Computed values

Formula  Symmetry  System  Method  Result  experimental value
La-Au compound LaAu4  I4/mmm, #139  (001) surface  r2SCAN  work function 3.77 eV  -
Zr4Zn2N  Fd-3m  -  r2SCAN  shear modulus 56 GPa; Young's modulus 147 GPa  -
lutetium bismuth oxide (LuBi15O24)  P1, #1  -  r²SCANh  net moment 0.00 μB per atom  -
CsBS2  Immm, #71  -  r2SCAN  energy of formation -0.99 eV per atom  -
CaCdO2  R-3m  -  HSE06  computed least direct gap 3.98 eV  Cd0.5Ca0.5O (alloy, Fm-3m): optical gap = 2.83 eV
chromium niobium oxide (CrNbO4)  Pbcn, #60  -  r2SCAN  energy of formation -2.71 eV per atom  -
gallium bismuth telluride (Ga2BiTe)  P-3m1, #164  -  r²SCAN+rVV10  density 6.35 g/cm³; energy above competing phases 66 meV/atom; cohesive energy 2.92 eV/atom; states at Fermi level 0.06 per eV per atom  -
RuMgLaSrO6  Pc, #7  -  r2SCAN  net moment 0.00 μB per atom  -
rocksalt BaS  Fm-3m, #225  -  G0W0 from r²SCAN (with r²SCAN's spin-orbit coupling added)  computed least direct gap by G0W0 with spin-orbit coupling 3.93 eV; computed excess of the least direct gap over the band gap by G0W0 with spin-orbit coupling 0.10 eV  -
barium iron oxide (Ba4Fe4O11)  Amm2, #38  -  r2SCAN  density 5.76 g/cm³; energy above competing phases 38 meV/atom; cohesive energy 5.32 eV/atom  -
Bi4Se3S3  Pmc21, #26  -  r²SCAN+D4  step in the vacuum level across a free layer 0.09 eV  -
NiVTe2  P-3m1  -  r2SCAN  density 7.13 g/cm³; energy above competing phases 115 meV/atom; cohesive energy 3.78 eV/atom; states at Fermi level 0.50 per eV per atom  -
NaAu3Ge  Pa-3  -  r2SCAN  energy of formation -0.25 eV per atom  -
zirconium tin nitride (Zr5Sn3N)  P63/mcm, #193  -  r²SCAN, at 300 K with vibrations  volume at 300 K with vibrations by r2SCAN 20.06 Å³ per atom  -
fergusonite YNbO4  C2/c  -  HSE06  computed least direct gap 5.38 eV  band gap = 4.1 eV (powder, absorption edge and luminescence excitation)
erbium nickel germanide (Er2Ni12Ge7)  P-6, #174  -  r2SCAN  density 9.16 g/cm³; energy above competing phases 9 meV/atom; states at Fermi level 0.44 per eV per atom  -